Computed values

* Co2As (I4/mmm): HSE calculated band gap 0.00 eV
* CaSc2O4 (Fd-3m): HSE calculated band gap 5.58 eV
* C12H8AgN5O3 (C2), pressure: 3 GPa: LDA electron effective mass 1.89 electron masses
* hafnium vanadium fluoride (HfVF6) (Fm-3m): PBEsol+SOC largest spin moment on one atom 2.633 μB, largest orbital moment on one atom, in size 0.055 μB
* Cr-Fe-Al compound CrFe2Al (F-43m): SevenNet-0 (machine-learned potential) lowest optical phonon at the zone centre (negative if imaginary) 84.72 cm⁻¹
* Zr4HfCrN6 (C2/m): PET-OMat-S (machine-learned potential) bulk modulus 157 GPa
* V-Ni-Bi compound VNiBi (P63/mmc): r²SCAN (remark: not the ground state; doubtful) volume 17.0 Å³ per atom
* P2S3 (P21/c): r2SCAN+D3(BJ) electron effective mass 1.08 electron masses
* Ti-Co compound TiCo7 (P-6m2), +1.5% biaxial strain parallel to (0001), zero out-of-plane strain: GGA-PBEsol (remark: doubtful) density of states within about 0.2 eV of the Fermi level 1.093 states/eV per atom, spin polarisation near the Fermi level -58.93 %, largest spin moment on one atom 1.551 μB, energy relative to the unstrained cell 7.609 meV/atom, mean in-plane stress, positive in tension 7.285 GPa
* ordered In0.125Ga0.875Se0.625S0.375 (P3m1), (0001) plane strained biaxially by -1.5%: PET-MAD-S 1.6+D3(BJ) (machine-learned potential) volume 23.3 Å³ per atom
* C6H9FO4 (P212121), pressure: 6 GPa: GW (G0W0@r2SCAN) calculated smallest direct gap 7.558 eV
* indium(III) telluride (Cmc21), (001) plane strained biaxially by -0.5%: HSE06+D3 calculated smallest direct gap 0.994 eV; vs experiment: unstrained In2Te3 (F-43m): smallest direct gap 1.14 eV (298 K)
* Ta4ReSe10 (Cm): r2SCAN+rVV10 calculated band gap 0.00 eV
* ordered In2.5Ga0.5S4 (I-4): GGA-PBEsol density of states within about 0.4 eV of the Fermi level 0.245 states/eV per atom
* vanadium molybdenum chromium nitride (V2MoCrN4) (P-6m2): WC (remark: doubtful: it includes the strain energy of another functional's geometry) formation energy -0.91 eV per atom
* Zr-Pd-In compound Zr3Pd4In2 (P-3m1), pressure: 6 GPa: LDA density of states within about 0.2 eV of the Fermi level 0.532 states/eV per atom
* potassium lanthanum hafnium oxide (KLaHf2O6) (P4/mmm), fixed KLaTi2O6 cell: HSE calculated smallest direct gap 5.257 eV
* barium indium oxide (Ba3In4O9) (R32): SevenNet-l3i5 (machine-learned potential) lowest optical phonon at the zone centre (negative if imaginary) 18.83 cm⁻¹
* W-Mo-Co-Al compound WMoCo3Al3 (Pmm2): r²SCAN volume 13.3 Å³ per atom
* CsLuTe2 (P63/mmc): BEEF-vdW volume 39.8 Å³ per atom
* W3TiC2Ge2 (P3m1), on the lattice of Nb3TiC2Ge2: GGA-PBEsol elastic constant C33 244.1 GPa, elastic constant C44 85.39 GPa, Poisson's ratio (Hill average) 0.303, longitudinal speed of sound in a polycrystal 4.814 km/s, transverse speed of sound in a polycrystal 2.558 km/s, elastic Debye temperature 354.9 K
* ordered CdSe0.5Te0.5 (P3m1): GGA-PBEsol volume 31.1 Å³ per atom
* vanadium nitride (V3N) (P6322): MACE-MPA-0 (machine-learned potential) volume 11.7 Å³ per atom
* Cr-Ir compound Cr2Ir (Cmcm), (001) plane strained biaxially by +3%: r²SCAN energy relative to the unstrained cell 26.01 meV/atom, mean in-plane stress, positive in tension 10.62 GPa
* cesium tin bromide (P4/mbm), fixed CsPbBr3 cell: HSE calculated band gap 1.39 eV
* β-magnesium molybdate, +4.5% [100] uniaxial strain: r²SCAN calculated smallest direct gap 3.959 eV; vs experiment: MgMoO4 (C2/m): optical gap 4.97 eV (the energy at which the edge's Urbach tails converge, from 100 to 500 K, by optical absorption, on a single crystal)
* Zr2Co4MgZn (Amm2): HSE volume 13.9 Å³ per atom
* ordered Hf0.5Ti0.5IrCoGa (P-4m2): mBEEF density of states within about 0.2 eV of the Fermi level 0.261 states/eV per atom, spin polarisation near the Fermi level 94.37 %, largest spin moment on one atom 1.313 μB
* chlorogermane (Cmc21): HSE06+D3 density 2.171 g/cm³, mean distance to the nearest neighbour 1.651 Å, lattice constant a 7.239 Å, lattice constant b 5.597 Å, lattice constant c 8.389 Å, mean distance from the Ge site to its 3 nearest neighbours 1.515 Å
* Al6N5As (R3): AM05 (remark: doubtful: it includes the strain energy of another functional's geometry) formation energy -1.11 eV per atom
* W-Pt-Ni compound WPtNi6 (P4/mmm): LDA (VWN) density of states within about 0.2 eV of the Fermi level 0.769 states/eV per atom
* Mn2FeGa3 (P4/mmm): r²SCAN volume 13.4 Å³ per atom